Relaxed structures from a DFT study of S on O's site in HfO2 (Pca21)

They can include metastable forms and reference structures, such as a clean host or a free molecule. Learned potentials proposed many of the starting structures, and made any amorphous part.

A periodic cell (Hf32O63S, charge +6), relaxed in HSE06 with forces of up to 0.21 eV/Å left:
96
Lattice="10.4923 0 0 5.2462 -10.0601 0 5.2462 0 -10.1175" pbc="T T T"
O 11.837 -5.284 -8.858
O 9.212 -4.825 -8.87
O 14.511 -4.744 -8.879
O 14.525 -9.85 -8.778
O 17.151 -5.223 -8.845
O 12.026 -0.14 -8.834
O 9.985 -9.856 -8.741
O 11.48 -8.042 -8.483
O 6.008 -2.839 -8.461
O 13.892 -7.067 -8.41
O 11.21 -2.862 -8.364
O 8.591 -2.15 -8.381
O 16.446 -7.831 -8.335
O 8.75 -7.372 -8.339
O 13.846 -2.166 -8.285
S 10.622 -8.997 -7.613
Hf 15.585 -6.094 -7.649
Hf 10.237 -6.036 -7.575
Hf 12.894 -3.898 -7.597
Hf 7.684 -3.803 -7.633
Hf 10.319 -1.245 -7.521
Hf 18.004 -8.809 -7.433
Hf 13.497 -8.603 -7.269
Hf 5.016 -1.636 -7.273
O 11.706 -10.046 -7.204
O 9.058 -4.8 -6.362
O 3.735 -0.017 -6.424
O 6.482 -5.167 -6.312
O 11.694 -5.225 -6.328
O 14.332 -4.916 -6.326
O 11.592 -0.15 -6.236
O 14.298 -10.027 -6.128
O 14.828 -7.46 -6.053
O 6.867 -2.571 -6.034
O 12.24 -7.896 -5.785
O 9.713 -7.111 -5.85
O 12.312 -2.845 -5.848
O 9.678 -2.306 -5.823
O 17.522 -7.842 -5.696
O 4.358 -2.348 -5.587
Hf 8.034 -6.167 -5.073
Hf 13.242 -6.208 -5.047
Hf 5.415 -3.957 -4.993
Hf 10.665 -3.886 -5.032
Hf 13.167 -1.216 -5.007
Hf 15.846 -8.916 -4.879
Hf 8.076 -1.331 -4.88
Hf 10.468 -8.576 -4.707
O 6.603 -0.108 -4.009
O 9.242 -9.937 -3.826
O 6.632 -5.284 -3.778
O 11.89 -5.258 -3.795
O 9.225 -4.878 -3.801
O 14.495 -4.878 -3.807
O 11.893 -0.202 -3.698
O 14.537 -9.982 -3.646
O 8.81 -7.396 -3.467
O 13.94 -7.324 -3.415
O 6.075 -2.835 -3.357
O 11.221 -2.885 -3.275
O 3.33 -2.171 -3.188
O 8.646 -2.249 -3.193
O 5.977 -7.95 -3.096
O 11.314 -7.837 -3.101
Hf 5.111 -1.196 -2.611
Hf 7.791 -8.918 -2.524
Hf 13.006 -8.939 -2.51
Hf 5.066 -6.187 -2.542
Hf 10.342 -6.141 -2.478
Hf 7.699 -3.918 -2.509
Hf 12.967 -3.865 -2.525
Hf 10.395 -1.258 -2.424
O 9.198 -9.868 -1.275
O 6.477 -5.229 -1.279
O 11.754 -5.241 -1.26
O 3.852 -4.85 -1.276
O 9.125 -4.837 -1.289
O 6.53 -0.253 -1.337
O 14.374 -9.869 -1.138
O 1.332 -0.238 -1.113
O 7.218 -7.836 -0.807
O 9.802 -7.202 -0.751
O 4.504 -7.141 -0.791
O 1.933 -2.855 -0.763
O 4.598 -2.201 -0.797
O 12.457 -7.926 -0.721
O 7.159 -2.911 -0.729
O 9.764 -2.19 -0.697
Hf 5.464 -8.757 -0.341
Hf 10.691 -3.857 -0.05
Hf 2.987 -1.27 -0.079
Hf 10.723 -8.887 -0.02
Hf 8.083 -6.159 -0.036
Hf 13.255 -6.219 -0.004
Hf 5.414 -3.91 -0.022
Hf 7.993 -1.284 -0.013

A periodic cell (Hf32O63S, charge +5, net moment 1 μB), relaxed in HSE06 with forces of up to 0.26 eV/Å left:
96
Lattice="10.4923 0 0 5.2462 -10.0601 0 5.2462 0 -10.1175" pbc="T T T"
Hf 13.272 -1.269 -10.116
O 11.837 -5.272 -8.869
O 17.137 -5.229 -8.865
O 9.22 -4.78 -8.888
O 14.51 -4.78 -8.886
O 14.517 -9.854 -8.794
O 12.031 -0.142 -8.837
O 9.914 -9.953 -8.741
O 6.013 -2.863 -8.474
O 8.635 -7.223 -8.365
O 13.854 -7.09 -8.394
O 11.213 -2.864 -8.357
O 8.587 -2.142 -8.369
O 11.327 -7.973 -8.318
O 16.439 -7.864 -8.332
O 13.849 -2.201 -8.303
Hf 15.586 -6.132 -7.653
Hf 7.688 -3.819 -7.652
Hf 10.237 -6.016 -7.604
Hf 12.907 -3.906 -7.599
Hf 18.083 -8.806 -7.473
Hf 10.329 -1.228 -7.536
S 10.458 -8.964 -7.42
Hf 13.403 -8.629 -7.268
Hf 5.042 -1.623 -7.32
O 6.464 -0.033 -7.265
O 9.058 -4.779 -6.362
O 3.707 -0.072 -6.4
O 6.478 -5.183 -6.326
O 11.699 -5.232 -6.339
O 14.344 -4.915 -6.333
O 14.307 -10.02 -6.159
O 11.613 -0.158 -6.246
O 14.839 -7.451 -6.044
O 6.905 -2.607 -6.026
O 9.732 -7.074 -5.85
O 12.338 -2.868 -5.841
O 9.713 -2.281 -5.814
O 7.072 -7.853 -5.739
O 12.309 -7.907 -5.691
O 4.392 -2.332 -5.598
Hf 8.032 -6.163 -5.086
Hf 13.262 -6.204 -5.036
Hf 5.422 -3.95 -5.003
Hf 10.671 -3.887 -5.042
Hf 13.177 -1.239 -4.991
Hf 15.872 -8.915 -4.927
Hf 8.084 -1.318 -4.91
Hf 10.475 -8.587 -4.743
O 6.607 -0.122 -4.005
O 9.242 -9.932 -3.814
O 6.654 -5.263 -3.785
O 11.895 -5.249 -3.8
O 9.24 -4.874 -3.805
O 14.517 -4.879 -3.806
O 14.547 -9.957 -3.671
O 11.9 -0.199 -3.687
O 8.795 -7.384 -3.464
O 13.937 -7.292 -3.366
O 11.233 -2.873 -3.282
O 6.068 -2.841 -3.339
O 6.018 -7.908 -3.177
O 3.344 -2.181 -3.184
O 8.65 -2.232 -3.214
O 11.312 -7.842 -3.107
Hf 5.12 -1.185 -2.609
Hf 7.776 -8.908 -2.509
Hf 13.004 -8.929 -2.52
Hf 5.087 -6.197 -2.537
Hf 10.342 -6.155 -2.493
Hf 7.71 -3.904 -2.515
Hf 12.975 -3.873 -2.528
Hf 10.398 -1.237 -2.436
O 9.186 -9.874 -1.273
O 6.493 -5.227 -1.282
O 11.746 -5.237 -1.278
O 3.869 -4.852 -1.284
O 9.122 -4.851 -1.295
O 6.532 -0.245 -1.336
O 14.377 -9.867 -1.155
O 1.312 -0.232 -1.087
O 7.182 -7.866 -0.754
O 4.527 -7.163 -0.774
O 9.787 -7.212 -0.756
O 1.94 -2.869 -0.762
O 4.598 -2.189 -0.787
O 12.454 -7.922 -0.723
O 7.173 -2.896 -0.732
O 9.771 -2.202 -0.723
Hf 5.431 -8.797 -0.222
Hf 10.684 -3.875 -0.06
Hf 2.977 -1.27 -0.069
Hf 10.722 -8.893 -0.02
Hf 8.071 -6.175 -0.033
Hf 13.259 -6.21 -0.021
Hf 5.427 -3.892 -0.033

A periodic cell (Hf32O63S, charge +6), relaxed in DD-RSH-CAM with forces of up to 0.24 eV/Å left:
96
Lattice="10.4923 0 0 5.2462 -10.0601 0 5.2462 0 -10.1175" pbc="T T T"
Hf 18.5 -6.218 -10.114
O 9.22 -4.837 -8.862
O 14.515 -4.757 -8.871
O 14.537 -9.859 -8.771
O 11.841 -5.278 -8.848
O 17.154 -5.212 -8.838
O 12.04 -0.125 -8.837
O 9.988 -9.848 -8.731
O 11.483 -8.055 -8.485
O 6.017 -2.833 -8.465
O 13.91 -7.08 -8.416
O 11.222 -2.854 -8.375
O 8.604 -2.164 -8.394
O 16.461 -7.824 -8.342
O 8.753 -7.371 -8.35
O 13.857 -2.176 -8.3
S 10.645 -9.005 -7.628
Hf 15.591 -6.097 -7.642
Hf 10.233 -6.041 -7.557
Hf 12.892 -3.894 -7.586
Hf 7.687 -3.799 -7.625
Hf 10.318 -1.255 -7.51
Hf 18.012 -8.807 -7.429
Hf 13.505 -8.603 -7.26
Hf 5.012 -1.639 -7.278
O 11.704 -10.042 -7.207
O 9.049 -4.812 -6.357
O 3.728 -0.029 -6.421
O 11.683 -5.207 -6.32
O 6.47 -5.15 -6.305
O 14.318 -4.935 -6.324
O 11.589 -0.139 -6.241
O 14.295 -10.035 -6.126
O 14.825 -7.467 -6.058
O 6.862 -2.562 -6.04
O 12.291 -2.827 -5.861
O 12.239 -7.885 -5.797
O 9.697 -7.113 -5.847
O 9.66 -2.316 -5.829
O 17.512 -7.832 -5.707
O 4.34 -2.368 -5.614
Hf 8.03 -6.171 -5.064
Hf 13.236 -6.21 -5.033
Hf 5.409 -3.95 -4.981
Hf 10.662 -3.879 -5.021
Hf 13.168 -1.22 -5.003
Hf 15.845 -8.916 -4.874
Hf 8.072 -1.33 -4.874
Hf 10.464 -8.57 -4.708
O 6.613 -0.097 -4
O 9.252 -9.941 -3.819
O 6.64 -5.27 -3.771
O 11.898 -5.241 -3.787
O 9.235 -4.89 -3.794
O 14.504 -4.886 -3.8
O 11.9 -0.192 -3.702
O 14.542 -9.991 -3.642
O 8.814 -7.404 -3.469
O 13.953 -7.331 -3.427
O 6.088 -2.82 -3.367
O 11.238 -2.871 -3.285
O 8.661 -2.262 -3.205
O 3.347 -2.183 -3.205
O 5.991 -7.939 -3.114
O 11.328 -7.82 -3.123
Hf 5.115 -1.197 -2.603
Hf 7.793 -8.919 -2.517
Hf 13.007 -8.928 -2.506
Hf 5.073 -6.187 -2.537
Hf 10.347 -6.148 -2.468
Hf 7.702 -3.916 -2.502
Hf 12.974 -3.864 -2.517
Hf 10.401 -1.26 -2.42
O 9.191 -9.883 -1.268
O 6.471 -5.22 -1.272
O 11.743 -5.227 -1.254
O 3.848 -4.859 -1.269
O 9.116 -4.852 -1.283
O 6.526 -0.24 -1.336
O 14.371 -9.874 -1.135
O 1.327 -0.228 -1.115
O 7.202 -7.829 -0.813
O 4.49 -7.153 -0.811
O 9.788 -7.217 -0.764
O 1.919 -2.845 -0.777
O 4.585 -2.215 -0.806
O 12.442 -7.911 -0.733
O 7.145 -2.901 -0.742
O 9.751 -2.201 -0.71
Hf 5.456 -8.757 -0.341
Hf 2.987 -1.28 -0.079
Hf 10.725 -8.884 -0.014
Hf 8.079 -6.167 -0.025
Hf 5.412 -3.911 -0.011
Hf 10.682 -3.856 -0.039
Hf 7.985 -1.285 -0.012

A periodic cell (Hf32O63S, charge +5, net moment 1 μB), relaxed in DD-RSH-CAM with forces of up to 0.26 eV/Å left:
96
Lattice="10.4923 0 0 5.2462 -10.0601 0 5.2462 0 -10.1175" pbc="T T T"
O 11.839 -5.271 -8.86
O 17.143 -5.22 -8.858
O 9.225 -4.787 -8.879
O 14.517 -4.792 -8.881
O 14.531 -9.864 -8.786
O 12.052 -0.129 -8.845
O 9.932 -9.953 -8.742
O 6.019 -2.854 -8.478
O 8.64 -7.231 -8.373
O 13.871 -7.106 -8.404
O 11.222 -2.851 -8.369
O 8.597 -2.155 -8.383
O 11.325 -7.978 -8.316
O 16.455 -7.851 -8.343
O 13.854 -2.219 -8.321
Hf 15.589 -6.132 -7.644
Hf 10.229 -6.018 -7.587
Hf 12.901 -3.908 -7.589
Hf 7.685 -3.812 -7.64
Hf 18.085 -8.81 -7.466
Hf 10.325 -1.234 -7.521
S 10.481 -8.969 -7.427
Hf 13.419 -8.623 -7.253
Hf 5.024 -1.632 -7.327
O 6.442 -0.018 -7.258
O 9.043 -4.79 -6.358
O 3.689 -0.094 -6.4
O 6.466 -5.17 -6.316
O 11.683 -5.216 -6.331
O 14.326 -4.935 -6.329
O 14.292 -10.029 -6.153
O 11.599 -0.144 -6.249
O 14.839 -7.465 -6.052
O 6.897 -2.592 -6.032
O 12.316 -2.85 -5.857
O 9.716 -7.077 -5.846
O 9.696 -2.293 -5.822
O 12.31 -7.886 -5.704
O 17.557 -7.841 -5.749
O 4.369 -2.363 -5.629
Hf 8.027 -6.165 -5.071
Hf 13.261 -6.202 -5.021
Hf 5.42 -3.945 -4.993
Hf 10.667 -3.88 -5.03
Hf 13.175 -1.244 -4.989
Hf 15.874 -8.916 -4.918
Hf 8.081 -1.322 -4.897
Hf 10.474 -8.586 -4.748
O 6.618 -0.113 -3.998
O 9.253 -9.936 -3.812
O 6.662 -5.249 -3.774
O 11.909 -5.23 -3.793
O 9.251 -4.885 -3.797
O 14.53 -4.886 -3.797
O 14.554 -9.967 -3.666
O 11.91 -0.189 -3.687
O 8.802 -7.393 -3.467
O 13.953 -7.303 -3.38
O 6.084 -2.822 -3.356
O 11.253 -2.854 -3.297
O 6.033 -7.895 -3.189
O 8.666 -2.251 -3.224
O 3.365 -2.194 -3.204
O 11.328 -7.821 -3.135
Hf 5.124 -1.183 -2.603
Hf 7.781 -8.906 -2.505
Hf 13.004 -8.922 -2.52
Hf 5.092 -6.201 -2.527
Hf 10.347 -6.159 -2.483
Hf 7.716 -3.902 -2.503
Hf 12.979 -3.867 -2.518
Hf 10.402 -1.241 -2.433
O 9.181 -9.884 -1.27
O 6.486 -5.219 -1.274
O 11.737 -5.224 -1.271
O 3.861 -4.861 -1.276
O 9.116 -4.863 -1.287
O 6.528 -0.233 -1.334
O 14.373 -9.873 -1.153
O 1.308 -0.223 -1.093
O 7.168 -7.856 -0.761
O 4.511 -7.178 -0.791
O 9.777 -7.228 -0.77
O 1.928 -2.854 -0.775
O 4.586 -2.203 -0.799
O 12.438 -7.907 -0.741
O 7.159 -2.884 -0.745
O 9.763 -2.213 -0.737
Hf 5.424 -8.799 -0.229
Hf 2.981 -1.276 -0.07
Hf 10.724 -8.891 -0.01
Hf 8.072 -6.18 -0.025
Hf 13.258 -6.213 -0.009
Hf 5.426 -3.892 -0.021
Hf 10.679 -3.872 -0.048
Hf 8.024 -1.273 0
